r²SCAN+rVV10 predicts that RaGa₂Te₄ (space group I422) has a calculated direct band gap of 1.14 eV. r²SCAN gives K₂MgPb₆ (space group P3̄m1) a calculated band gap of 0.00 eV. r²SCAN+rVV10 predicts that PtGeSe (space group R3) has a volumetric mass density of 10.45 g/cc, a decomposition energy ΔE_d (compound minus competing phases) of 6 meV per atom and an E_coh per atom of 4.91 eV/atom. When PtGeSe (Pca21) is measured, the density is 10.57 g/cm³ (X-ray density). r²SCAN+rVV10 predicts that Na₃(BF₄)F₂ (space group I4̄) (remark: without LO-TO splitting) has a top zone-centre optical mode of 1101 1/cm. GGA-PBEsol gives Sr2GeSe4 (space group Ama2) a volumetric mass density of 4.74 g/cc. Measurements on Sr2GeSe4 (Ama2) find a density of 4.66 g/cm³ (orthorhombic, calculated from lattice parameters). GGA-PBEsol predicts that ZrAu2Zn (space group Fm-3m) has a V/N of 17.4 Å³/atom. r²SCAN, from the Fermi surface gives Rh₄Sn₇ (space group I4mm) an average plasma frequency ω_p of 3.79 eV. GGA-PBEsol gives RbNa(BF₄)F (space group P3m1) an E_f of -2.89 eV/atom. HSE gives Be2ThTe4 (space group Cccm) a calculated direct band gap of 1.21 eV. r²SCAN+rVV10 predicts that cubic perovskite BaNbO₃ has a calculated band gap of 0.00 eV. r²SCAN+rVV10 gives AcSb (space group Fm3̄m) a net spin moment of 0.00 μ_B/atom. r²SCAN gives sinhalite (MgAlBO₄) a calculated band gap of 7.20 eV. r²SCAN+rVV10 gives MgZr₂N₂I₄ (space group C2/m) a minimum optical vibrational frequency of -16 1/cm and a maximum zone-center phonon frequency with LO-TO splitting of 677 1/cm. HSE predicts that sodium tetrachlorogallate (space group P2₁2₁2₁) has a calculated band gap of 5.89 eV. r²SCAN predicts that scheelite-type lithium scandium tetrafluoride has an optical dielectric constant of 2.44, a minimum optical vibrational frequency of 157 1/cm, a maximum zone-center phonon frequency with LO-TO splitting of 650 1/cm and a vibrational frequency of lithium moving in phase with its own copies of 438 1/cm. GGA-PBE gives CuAu2TaSe4 (space group P-42m) a minimum directional electron effective mass of 0.22 mₑ, a maximum directional electron effective mass of 0.28 mₑ, a DOS effective mass of electrons m_de of 0.25 mₑ, an energy of the next band above the CBM at the same k-point, relative to the CBM of 0.90 eV, a minimum energy separation to the next conduction band for states near the CBM of 0.83 eV and a hole effective mass in the lightest direction of 0.39 mₑ. r²SCAN+rVV10 gives Ba₃Pb₅S₈ (space group P1) a V/N of 29.3 Å³/atom. HSE gives ferroelectric LiTaO3 (space group R3c) a calculated direct band gap of 5.49 eV. Measurements on it find a smallest direct gap of 4.9 eV (298 K). r²SCAN predicts that Li₂BaMg₂Ge₂ (space group R3̄m) has a V/N of 22.8 Å³/atom. When it is measured, the volume is 22.88 Å³/atom (298 K, diffraction). r²SCAN predicts that SrPdPb (space group Pnma) has a volumetric mass density of 8.53 g/cc, a decomposition energy ΔE_d (compound minus competing phases) of -21 meV per atom, an E_coh per atom of 3.58 eV/atom and a density of states at the Fermi level of 0.43 per eV per atom. r²SCAN+rVV10 predicts that CsZn₂Sb₂ (space group I4/mmm) has an E_f of -0.35 eV/atom. BEEF-vdW gives Hf₃IrAu₂Al₃ (space group P6̄2m) (compare: elements) a BEEF-vdW formation energy of -0.665 eV/atom and a BEEF-vdW ensemble standard deviation of the formation energy of 0.158 eV/atom. r²SCAN+rVV10 predicts that Hf2In3CCl2 (space group P-3m1) has a current spin polarization P (majority minus minority) of 0.0 %, a root-mean-square band velocity at E_F of 8.46 10⁵ m/s, a smallest principal value of the plasma frequency tensor of 0.34 eV, an electron mean free path–resistivity product λρ_0 of 19.8 10⁻¹⁶ Ω m², a product of bulk resistivity and mean free path along the most favourable axis of 13.3 10⁻¹⁶ Ω m² and a max. eigenvalue of the ω_p tensor of 6.08 eV. r²SCAN+rVV10 gives distrontium germanide (space group Fm3̄m) an electron effective mass m* of 0.65 mₑ. r²SCAN gives MgPd₆BBi (space group P4₂/mmc) an E_f of -0.41 eV/atom. rev-vdW-DF2 gives thiogallate-type cadmium aluminum selenide an E_f of -0.82 eV/atom. HSE gives caesium hexafluorozirconate (space group P3̄m1) a calculated band gap of 9.22 eV. r²SCAN gives KVB₂O₆ (space group Cm) a net spin moment of 0.00 μ_B/atom. r²SCAN, for the best-conducting or the mean polarisation predicts that NaRh₂P₂ (space group I4/mmm) has a lowest plasmon energy for the most conductive or the average polarisation of 19.61 eV. r²SCAN+rVV10 predicts that Tl₃SbS₄ (space group I4̄3m) has a volumetric mass density of 6.36 g/cc, a decomposition energy ΔE_d (compound minus competing phases) of 27 meV per atom and an E_coh per atom of 3.13 eV/atom. When Tl3SbS4 (P1) is measured, the density is 6.45 g/cm³ (X-ray density, X-ray diffraction). r²SCAN gives AcZnSnH (space group P3m1) a net spin moment of 0.00 μ_B/atom. r²SCAN predicts that Li2AgPb (space group F-43m) has a V/N of 18.8 Å³/atom. In the lab, Li2AgPb (F-43m) shows a volume of 18.61 Å³/atom (diffraction).